{"formula": "A15 V3Pt", "sg": "Pm-3n", "case": "at 4.5 GPa", "xc": "HSE06 hybrid DFT", "calculated band gap [eV]": 0.0, "measured": "V3Pt (Pm-3n) at ambient pressure: band gap 0 eV (a metal, no gap)"}
{"formula": "trigonal Nb₃TiGe₂Sn₂", "sg": "P3m1, No. 156", "xc": "r2SCAN meta-GGA", "density of states within about 0.2 eV of the Fermi level [states/eV per atom]": 0.470, "shear modulus (Hill average) [GPa]": 51.55, "Young's modulus (Hill average) [GPa]": 136.1, "elastic constant C11 [GPa]": 153.7, "elastic constant C12 [GPa]": 104.6, "elastic constant C13 [GPa]": 109.7}
{"formula": "tetragonal CO₂", "sg": "P4₂/mnm, No. 136", "case": "at 1.5 GPa", "xc": "TASK", "mean electron mass [electron masses]": 2.32}
{"formula": "monoclinic B₄NP₂As", "sg": "Pm, No. 6", "xc": "r2SCAN meta-GGA", "remark": "without LO-TO splitting", "top optical phonon [cm⁻¹]": 890}
{"formula": "trigonal SrSbAsO₆", "sg": "P312, No. 149", "case": "+3% [11̄00]/[0001] shear strain", "xc": "DD-RSH-CAM", "calculated band gap [eV]": 6.9}
{"formula": "ZrPtS4", "sg": "P2/m", "case": "-1% biaxial strain in the (100) plane", "xc": "rev-vdW-DF2", "mean electron mass [electron masses]": 0.42}
{"formula": "iodide of Millon's base (Hg₂NI)", "xc": "PET-MAD-S 1.6 (machine-learned potential)", "bulk modulus [GPa]": 54}
{"formula": "cubic PbPd₇", "sg": "Fm3̄m, No. 225", "xc": "r2SCAN meta-GGA", "Poisson's ratio (Hill average)": 0.397, "longitudinal speed of sound in a polycrystal [km/s]": 4.137, "transverse speed of sound in a polycrystal [km/s]": 1.711, "elastic Debye temperature [K]": 229.5}